Computed values

r²SCAN gives cubic Cu2 Ga1 Mg1 [Fm-3m, No. 225] a V/N of 13.7 Å3/atom.
r²SCAN gives rhombohedral Ni4 P5 S3 [R3, No. 146] a V/N of 14.0 Å3/atom.
GGA-PBEsol predicts that tetragonal Be1 Os2 [I4/mcm, No. 140] has a V/N of 11.7 Å3/atom.
r²SCAN+rVV10 predicts that orthorhombic Cl2 F1 Zr1 [Cmcm, No. 63] has a V/N of 23.2 Å3/atom.
r²SCAN predicts that monoclinic Ca3 Na1 Sb1 Te5 [Cm, No. 8] has a V/N of 32.3 Å3/atom.
r²SCAN+D4 predicts that monoclinic S4 W1 [C2, No. 5] has a V/N of 20.9 Å3/atom.
r²SCAN predicts that rhombohedral Au2 C2 Ti3 [R-3m, No. 166] has a V/N of 13.4 Å3/atom.
r²SCAN predicts that tetragonal Cd2 Hg1 Pd1 [I4/mmm, No. 139] has a V/N of 18.9 Å3/atom.
r²SCAN predicts that orthorhombic Na6 Te5 [Imm2, No. 44] has a V/N of 31.4 Å3/atom.
r²SCAN predicts that cubic Bi1 O3 Rb1 [Pm-3m, No. 221] has a V/N of 15.3 Å3/atom.
r²SCAN gives monoclinic Hf1 Mo6 Na8 O24 [P2_1/c, No. 14] a V/N of 14.8 Å3/atom.
r²SCAN predicts that orthorhombic Ba1 Li6 Pd1 [Immm, No. 71] has a V/N of 23.7 Å3/atom.
GGA-PBEsol gives tetragonal Au2 K1 Si2 [I4/mmm, No. 139] a V/N of 19.7 Å3/atom.
r²SCAN predicts that MgRh2In [Fm-3m] has a V/N of 15.6 Å3/atom.
HSE gives orthorhombic Ga2 Sn4 Sr1 [Amm2, No. 38] a V/N of 30.0 Å3/atom.
r²SCAN+U gives orthorhombic Mn2 O3 Zn1 [Imm2, No. 44] a V/N of 12.8 Å3/atom.
r²SCAN+rVV10 gives ThSe [Pm-3m] a V/N of 24.3 Å3/atom. Experiment gives ThSe (Fm-3m) a volume of 25.35 Å³/atom (diffraction).
r²SCAN+rVV10 gives monoclinic Cs1 F3 H2 Sn1 [C2/m, No. 12] a V/N of 17.1 Å3/atom.
HSE gives tetragonal Na1 S2 Sb1 [P4_122, No. 91] a V/N of 24.4 Å3/atom. When Na1 S2 Sb1 (P-1) is measured, the volume is 23.95 Å³/atom (diffraction).
r²SCAN predicts that orthorhombic Ca1 Cu2 [Imma, No. 74] has a V/N of 18.2 Å3/atom.
HSE predicts that Rb2Pd(CN)4 [P-1] has a V/N of 25.9 Å3/atom.
HSE06+D3 predicts that monoclinic Ga1 H6 N1 [P2_1/m, No. 11] has a V/N of 10.3 Å3/atom.
HSE06+D3 gives tetragonal Br1 I1 Se1 Zn2 [P4_2mc, No. 105] a V/N of 27.5 Å3/atom.
r²SCAN+rVV10 predicts that K2PdP2 [Cmcm] has a V/N of 26.5 Å3/atom. In experiments on it, the volume is 26.05 Å³/atom (diffraction).
HSE predicts that PbPtSe2 [P-3m1] has a V/N of 26.0 Å3/atom.
r²SCAN+rVV10 predicts that monoclinic O5 V2 [C2/m, No. 12] has a V/N of 13.3 Å3/atom. Experimentally, O5 V2 (Pmmn) has a volume of 12.65 Å³/atom (diffraction).
r²SCAN+rVV10 predicts that rhombohedral Br1 Lu1 [R-3m, No. 166] has a V/N of 28.3 Å3/atom.
GGA-PBEsol predicts that tetragonal P1 Pd4 Si1 [P4/mmm, No. 123] has a V/N of 15.0 Å3/atom.
r²SCAN+rVV10 gives Ba3CaBr8 [P-43m] a V/N of 35.9 Å3/atom.
r²SCAN+rVV10 predicts that tetragonal H5 K2 Pd1 [P4/mmm, No. 123] has a V/N of 15.3 Å3/atom.
r²SCAN gives tetragonal Na2 Sn5 Zn1 [I-42d, No. 122] a V/N of 28.7 Å3/atom.
GGA-PBEsol gives orthorhombic Ag4 Ba1 Sb2 [Cmmm, No. 65] a V/N of 23.8 Å3/atom.